First-principles data

compound, symmetry, case, lab value, functional, volume [Å³ per atom]
ScInPbCl6, P312, -, -, HSE06, 33.2
PtPd3Mn4, "I4/mmm, #139", uniaxial strain ε = -3.6% along [100], -, PBEsol, 13.8
LiBeAs, "P6_3/mmc, #194", -, LiBeAs (P4/nmm): volume 14.57 Å³/atom (diffraction), r2SCAN, 15.5
RuB, P-6m2, +1% biaxial strain in the (10-10) plane, -, HSE06, 10.0
YZr2Pt2Rh, "I4mm, #107", -, -, PBEsol, 18.8
Ca2CdPd2, C2/m, -, -, HSE06, 23.2
InAl2B2N5, "Imm2, #44", uniaxial strain ε = -1.5% along [001], -, SOGGA11, 9.0
Mg2CdZnSe4, Cm, +0.8% biaxial strain in the (001) plane, -, PBEsol, 25.8
BaAu2Ga2, "I4/mmm, #139", uniaxial strain ε = +1.5% along [001], -, LDA, 22.0
zirconium silicon selenide (ZrSiSe), "P4/nmm, #129", -, volume 18.30 Å³/atom (diffraction), PET-OMAD-S (machine-learned potential), 18.0
SrPtO3, "Cmcm, #63", -, -, r2SCAN+D3(BJ)-ATM, 12.4
VSbO5, P4/nmm, -, -, r2SCAN+D3(BJ), 13.2